DFT-PBEsol run on MnS in R-3m finished: lattice constant a = 3.573 Å, unit-cell edge length c = 8.653 Å, crystal density = 4.530 g/cc, ⟨dNN⟩ = 2.517 Å [experimental value: MnS (α, Fm-3m): density 3.99 g/cm³ (pycnometry)]
DFT-PBE run on FeCoPtNi in Pmmm, -2% biaxial strain in the (001) plane finished: lattice constant a = 3.569 Å, lattice constant b = 3.591 Å, unit-cell edge length c = 3.821 Å, crystal density = 12.50 g/cc, ⟨dNN⟩ = 2.532 Å, min. Co–1NN distance = 2.532 Å
DFT-PBE run on TbCo3Ni2Ge in P6_3/mmc finished: lattice constant a = 4.769 Å, unit-cell edge length c = 19.16 Å
DFT-r2SCAN run on Sr2CuO3 in Immm finished: lattice constant a = 3.515 Å, lattice constant b = 3.932 Å, unit-cell edge length c = 12.63 Å, crystal density = 5.455 g/cc, ⟨dNN⟩ = 2.140 Å, min. Cu–1NN distance = 1.948 Å [experimental value: a = 12.709, b = 3.914, c = 3.499 Å (orthorhombic, linear Cu-O chains, powder X-ray diffraction, on the paper's own axes)]
DFT-PBEsol run on ScAlN2 in P4/mmm finished: lattice constant a = 3.037 Å, unit-cell edge length c = 4.315 Å, crystal density = 4.171 g/cc, ⟨dNN⟩ = 2.147 Å, min. Sc–1NN distance = 2.147 Å, longest Sc–neighbour distance in the first coordination sphere = 2.158 Å
DFT-PBE run on Sc3HfV6Si6 in Amm2 finished: lattice constant a = 5.031 Å, lattice constant b = 13.17 Å, unit-cell edge length c = 7.366 Å
DFT-PBE run on hexagonal perovskite CsMgCl3, -0.5% biaxial strain parallel to (0001) finished: lattice constant a = 7.410 Å, unit-cell edge length c = 6.264 Å, crystal density = 2.939 g/cc, ⟨dNN⟩ = 2.756 Å, min. Mg–1NN distance = 2.518 Å, longest Mg–neighbour distance in the first coordination sphere = 2.518 Å [experimental value: unstrained CsMgCl3 (hexagonal, CsNiCl3 type, P63/mmc): a = 7.269, c = 6.187 Å (single crystal, X-ray diffraction), density 3.09 g/cm³ (single crystal, X-ray density)]
DFT-r2SCAN run on TiTaNbN3 in Imm2, +1.2% biaxial strain parallel to (010) finished: lattice constant a = 3.097 Å, lattice constant b = 4.320 Å, unit-cell edge length c = 9.450 Å, crystal density = 9.555 g/cc, ⟨dNN⟩ = 2.138 Å, min. Ta–1NN distance = 2.173 Å
DFT-PBE run on orthorhombic NiGe in Pnma finished: lattice constant a = 5.399 Å, lattice constant b = 3.481 Å, unit-cell edge length c = 5.846 Å, crystal density = 7.938 g/cc, ⟨dNN⟩ = 2.355 Å, min. Ni–1NN distance = 2.355 Å [experimental value: a = 5.381, b = 3.428, c = 5.811 Å (diffraction, on the paper's own axes)]
DFT-PBE run on Ce2ZrO6 in Immm, +0.5% biaxial strain parallel to (100) finished: lattice constant a = 3.780 Å, lattice constant b = 5.377 Å, unit-cell edge length c = 11.36 Å, crystal density = 6.723 g/cc, ⟨dNN⟩ = 2.270 Å, min. Ce–1NN distance = 2.343 Å
PBE+U run on NaTlMnO2 in P2_1/c finished: lattice constant a = 8.547 Å, lattice constant b = 6.151 Å, unit-cell edge length c = 6.358 Å, lattice angle β of the conventional cell = 102.5 °
DFT-PBE run on clinopyroxene NaTiSi2O6, under uniaxial strain of +0.75% in the [100] direction finished: lattice constant a = 10.01 Å, lattice constant b = 8.806 Å, unit-cell edge length c = 5.315 Å, crystal density = 3.297 g/cc, ⟨dNN⟩ = 1.747 Å, min. Ti–1NN distance = 1.995 Å [experimental value: NaTiSi2O6 (C2/c): a = 9.692, b = 8.874, c = 5.301 Å (single crystal, single-crystal X-ray diffraction, on the paper's own axes)]